First-principles data

Crystal  Symmetry  Case  Functional  Result  experiment
ScBN2  #156  -  MGGAC  directionally averaged hole effective mass (harmonic mean) 1.058 m_e  -
Mo5Ag3  #35  -  r2SCAN  crystal density 10.30 g/cc; average nearest-neighbor distance 2.703 Å; a-axis length 3.159 Å; b-axis lattice constant 4.387 Å; c-axis length 18.68 Å; mean first-shell distance ⟨R⟩ for the Mo site 2.883 Å  -
Nb4Al3  #139  -  r2SCAN  atomic volume 17.4 A^3/atom  -
ilmenite lithium niobate  -  -  r2SCAN  calculated bandgap 4.40 eV  LiNbO3 (R3c): band gap 4.0 eV (approximate value)
Pt5Ga3  #55  -  HSE06  ΔEf -0.75 eV per atom  -
sodium bismuth titanate (NaBiTi2O6)  #146  (0001) in-plane biaxial strain of +2.4%, no out-of-plane cell relaxation  r2SCAN  strain-induced change in total energy 13.59 meV/atom; mean in-plane normal stress in the tension-positive convention 7.654 GPa  -
Ba2MgSe2F2  #115  -  HSE06  atomic volume 24.6 A^3/atom  -
silver(III) oxide (Ag2O3)  #43  [010], [001] shear strain component = +1.12%  PBEsol  calculated lowest direct band-gap energy E_dir 0.611 eV  -
MgAuBi  #194  -  LDA  atomic volume 21.8 A^3/atom  -
Ti5W  #38  -  PBEsol  ΔEf 0.05 eV per atom  -
Ir2NiSi2  #156  -  PET-OMat-S (machine-learned potential)  elastic modulus C44 52.80 GPa; Hill-averaged Poisson ratio 0.432; longitudinal acoustic velocity (polycrystalline average) 4.444 km s⁻¹; vt (polycrystal) 1.541 km s⁻¹; θD from elastic constants 210.5 K  -
chalcopyrite silver gallium sulfide  -  (100) in-plane biaxial strain of +0.8%  evGW0@r²SCAN  calculated lowest direct band-gap energy E_dir 2.394 eV  unstrained AgGaS2 (I-42d): band gap 2.73 eV